First-principles data

ZrOS (P3m1, No. 156), isolated sheet, 2-layer / HSE06@PBE / calculated band gap 1.28 eV
cubic SrF2 (Fm-3m) / HSE06@PBE / calculated band gap 9.10 eV
ordered Hf0.5Ti0.5O2 (P2/c, No. 13), (001)-oriented surface, thickness t = 10.2 Å / HSE06 / calculated band gap 3.75 eV [measured: Hf0.5Ti0.5O2 (orthorhombic, Pbcn): optical gap = 3.42 eV (film, annealed, indirect allowed transition, XPS Hf:Ti 0.38:0.62, optical absorption)]
GeSi5 (Imm2), (010) surface, 11.7 Å film, hydrogen-capped / HSE06 / calculated band gap 1.62 eV
InCuO2 (R3m, No. 160), (11-20)-oriented surface, thickness t = 3.4 Å / PW91 / calculated band gap 0.86 eV
WZnO4 (P2/c, No. 13) / HSE06@PBE / calculated band gap 4.67 eV
scheelite-type MoSrO4 / PBE0@PBE / calculated band gap 6.27 eV
ordered Hf0.5Zr0.5O2 (Pmmm, No. 47) / LDA / calculated band gap 3.48 eV
In3AlP4 (P3m1), (11-20) surface, 10.2 Å film / HSE06@PBE / calculated band gap 2.17 eV [measured: In3AlP4 (alloy, P63mc): band gap = 2.05 eV (nanostructure, 300 K, cathodoluminescence)]
In, (0001) film, about 8 Å thick, with Ge for the outermost In / PBE / calculated band gap 0.00 eV
AlGaO3 (R-3, No. 148) / HSE06@PBE / calculated band gap 5.87 eV [measured: AlGaO3 (alloy, R-3c): band gap = 6.45 eV (film, XPS energy-loss onset)]
GeBiSbTe4 (R3m, No. 160) / HSE06 (remark: doubtful: the step to a band edge, which was taken from another method's bands, may not hold here) / calculated band gap 0.49 eV [measured: GeBiSbTe4 (trigonal, R-3m): band gap = 0.2 eV]
TiO2 (Pnma, No. 62), (001)-oriented surface, thickness t = 4.5 Å / PBE / calculated band gap 2.20 eV [measured: bulk TiO2 (tetragonal): band gap = 3.1 eV]
cubic antiperovskite Ca3NSb / HSE06@PBE / calculated band gap 1.37 eV
monoclinic CrCl3, isolated sheet, layer number N = 1 / HSE03 / calculated band gap 3.74 eV [measured: CrCl3 (C2/m): band gap = 2.68 eV (film, 1 layer, 4.3 K, scanning tunnelling spectroscopy)]
Ga2NP (P3m1, No. 156), (11-20)-oriented surface, thickness t = 3.5 Å / PBEsol+D3(BJ) / calculated band gap 2.28 eV
SiGeC2 (P-4m2), (100) surface, 11.0 Å film, hydrogen-capped / HSE06@PBE / calculated band gap 2.78 eV
PbC2O4 (P-1, No. 2), isolated sheet, 2-layer / HSE06@PBE / calculated band gap 4.35 eV
ordered Sb2Se1.5Te1.5 (C2/m, No. 12), (010)-oriented surface, thickness t = 4.2 Å / HSE06 / calculated band gap 2.09 eV [measured: bulk Sb2Se1.5Te1.5 (alloy): optical gap = 0.09 eV (optical properties)]
BiSbTe3 (R3m, No. 160), isolated sheet, 3-layer / HSE06+D3(BJ) / calculated band gap 0.56 eV
ordered InTe0.25Se0.5S0.25 (Pm, No. 6), isolated sheet, layer number N = 1 / LAK / calculated band gap 2.07 eV
ScN, (001) film, about 11 Å thick, with Ti for the outermost Sc / PBEsol / calculated band gap 0.00 eV
chalcopyrite AgInSe2 (I-42d), (110) surface, 10.9 Å film / HSE06 / calculated band gap 1.77 eV [measured: bulk AgInSe2 (I-42d): band gap = 1.18 eV]
ZnF2, (001) film, about 8 Å thick, with Cd for the outermost Zn / HSE06@PBE / calculated band gap 5.28 eV
ScGeBiTe4 (R3m, No. 160) / HSE06 / calculated band gap 1.06 eV
SrCl2 (Pnnm, No. 58) / HSE06@PBE / calculated band gap 6.73 eV [measured: SrCl2 (Fm-3m): band gap = 7.5 eV (Cl K and L2)]
AuAg (P-6m2), (11-20) surface, 5.7 Å film / PBEsol / calculated band gap 0.00 eV
zinc-blende GaSb (F-43m, No. 216), (110)-oriented surface, thickness t = 10.8 Å / LAK / calculated band gap 0.77 eV [measured: bulk GaSb (F-43m): band gap = 0.67 eV]
Sn3HfSe8 (P-3m1, No. 164) / PBE+D3(BJ) (remark: doubtful: the gap is so narrow that the bands may be crossed or inverted) / calculated band gap 0.06 eV
alpha-GaLiO2, (11-20)-oriented surface, thickness t = 4.4 Å / PBE / calculated band gap 2.03 eV [measured: bulk GaLiO2 (orthorhombic, Pna21): band gap = 5.6 eV]
Na (Pm-3n, No. 223), (001)-oriented surface, thickness t = 10.8 Å / PW91 / calculated band gap 0.00 eV [measured: bulk Na (phase not stated): band gap = 0 eV (a metal, no gap)]
ordered Ca0.5Sr0.5F2 (R-3m, No. 166), (11-20)-oriented surface, thickness t = 7.9 Å / HSE06@PBE / calculated band gap 7.62 eV